formula  symmetry  system  experiment  theory  remark  calculated band gap E_g [eV]
LiCuB2C2  Imm2  +1.6% uniaxial strain along [001]  -  DFT (PBE)  -  0.00
GeSb2Se4  -  sheet, -0.75% biaxial strain in its plane  -  DFT-LDA  doubtful: the gap is so narrow that the bands may be crossed or inverted  0.14
CuSbPBr  P3m1  lattice parameters set to CuSbPI values  -  r2SCANh  -  0.60
GaS  R-3m  -  GaS (3-layer polytype, R-3m): band gap = 2.55 eV (film, room-temperature photoluminescence)  r2SCAN+D3(BJ)  -  1.97
MnSn2  I4/mcm  under biaxial strain of -1.5% in the (100) plane  -  LDA (VWN)  -  0.00
KCNTe  Pbcm  -  -  vdW-DF  -  2.92
NaNdZr2O6  Fm-3m  -  -  LAK  -  0.00
ordered W0.5Mo0.5Te2  P-3m1  -  -  rev-vdW-DF2  -  0.67
TiSiO4  Cmmm  -2.25% biaxial strain in the (010) plane  -  GW (G₀W₀@PBE)  -  2.84
Pb2ZrTiO6  Pmm2  under biaxial strain of -1% in the (001) plane  -  HSE06 hybrid DFT  -  3.44
Ni6SbTe2  I4mm  [001]–[100] shear strain: +2.25%  -  DFT (PBEsol)  -  0.00
ordered Sc0.5Al0.5N  R-3m  -  -  PBE0  -  2.32
RbLiSO  P3m1  -  -  revPBE  -  1.05
AlB3N3P  P-6m2  -  -  HSE03  -  1.11
tetragonal PtS  -  under biaxial strain of -3% in the (100) plane  unstrained PtS (P42/mmc): band gap = 0.64 eV (thermal gap)  GFN1-xTB (tight binding)  -  0.00
ScAlO3  Cm  lattice parameters set to InAlO3 values  -  vdW-DF2  -  3.57